DFT results

Formula, Space group, Case, experimental value, Method, Remark, Result
Sr4Ti3Nb2O15, "R-3m, rhombohedral", (01-12) surface, -, r2SCAN meta-GGA, may be polar, surface energy 1.6 J/m²
Bi2PTe3I3, "P31m, trigonal", -, -, rev-vdW-DF2, -, atomic volume 36 Å³ per atom
CSe2, "I-42d, tetragonal", -, -, "HSE06, on the structure from r2SCAN+rVV10, of the electrons alone, at long wavelengths", -, HSE06 birefringence 0.058; index of refraction calculated with HSE06 2.736
CsPrMgCd2S5, "P3m1, trigonal", carriers: electrons, -, "PBEsol, with HSE06's band energies", -, acoustic phonon contribution to electron resistivity (to the nearest 5%) 0.00 %; DOS effective mass m*_d of electrons with HSE06 band energies 0.27 m₀
La3Cu3Bi4, "I-43d, cubic", temperature: 300, -, Boltzmann equation in r2SCAN, -, "BTE-calculated mean phonon thermal conductivity κ_ph at 300 K using the r²SCAN functional 2.19 W m⁻¹ K⁻¹; smallest principal value of the lattice thermal conductivity tensor at 300 K from the Boltzmann transport equation with r²SCAN 2.19 W m⁻¹ K⁻¹; κ_L,max/κ_L,min at 300 K (r2SCAN, BTE) 1.00; average relative linewidth ⟨Γ/ω⟩ at 300 K from the r2SCAN phonon Boltzmann equation 1.10 %; off-diagonal share of the lattice thermal conductivity at 300 K from r2SCAN Boltzmann transport 10.07 %"
KNiO2, "I-42d, tetragonal", -, -, r2SCAN+U, -, largest atomic magnetic moment 1.81 μB; saturation magnetisation μ_0M_s 0.00 T; min(E_non-FM) − E_FM -175 meV per magnetic atom
Hf3TiNi2, "Fd-3m, cubic", "(111) surface, no spin", -, r2SCAN meta-GGA, -, workfunction 3.3 eV
AlSi7C7N, "R3m, rhombohedral", -, -, HSE06 hybrid DFT, -, ρ 3.24 g cm⁻³; formation energy ΔE_cp relative to the most competing phases 80 meV/atom
Sc3O2S2, "P-6m2, hexagonal", -, -, r2SCAN meta-GGA, -, ΔH_f -3.0 eV/atom
Sr2AuSi3, "P6/mmm, hexagonal", -, -, revTPSS, -, ΔH_f -0.6 eV/atom
Li3Pt4Ge, R-3m, -, -, r2SCAN meta-GGA, -, calculated bandgap 0.0 eV
Rb3KAu3Br, "R-3m, rhombohedral", -, -, r2SCAN meta-GGA, -, ρ 5.88 g cm⁻³
Cd2TaNbO6, "P3, trigonal", -, -, HSE06 hybrid DFT, -, calculated smallest direct gap 3.20 eV; ρ 5.49 g cm⁻³
Ta2ReB2, "P4/mbm, tetragonal", -, -, r2SCAN meta-GGA, -, atomic volume 12 Å³ per atom
MgHg4Se5, "I-4m2, tetragonal", -, -, "Meep, on r2SCAN+rVV10", -, polarization extinction ratio (PER) of the wire grid at 365 nm 13.6 dB; optical transmission through the wire-grid polarizer (WGP) at 365 nm 71 %
antiferroelectric orthorhombic NaNbO3, "Pbcm, orthorhombic", -, bulk modulus = 157.5 GPa (298 K), r2SCAN meta-GGA, -, B_0 119 GPa
Rb4KTlCd2Ga2Se8, "P21, monoclinic", -, -, r2SCAN meta-GGA, -, magnetization M 0.0 μB/atom
monoclinic LiBO2, -, -, volume = 9.26 Å³/atom (diffraction), r2SCAN meta-GGA, -, atomic volume 9 Å³ per atom
AlB4P4N, "R3m, rhombohedral", -, -, r2SCAN meta-GGA, -, modulus of rigidity (G) 152 GPa; modulus of elasticity in tension 352 GPa
WOF4, I4, -, -, r2SCAN+rVV10, -, B_0 24 GPa
Cu9Sc5Se12, Cm, -, -, r2SCAN+rVV10, -, magnetization M 0.0 μB/atom
Be10O7N2, "R3m, rhombohedral", "temperature: 300, grain: 20", -, r2SCAN meta-GGA, -, lattice thermal conductivity along [001] at 300 K obtained by solving the BTE with r2SCAN force constants 57.63 W m⁻¹ K⁻¹
MgIn2Cl6, "R3, rhombohedral", -, -, r2SCAN+rVV10, -, ρ 3.28 g cm⁻³; formation energy ΔE_cp relative to the most competing phases 93 meV/atom; cohesive energy 3.19 eV/atom
rock-salt ZrS, Fm-3m, -, ZrS (P4/nmm): volume = 19.88 Å³/atom (diffraction), r2SCAN meta-GGA, -, atomic volume 18 Å³ per atom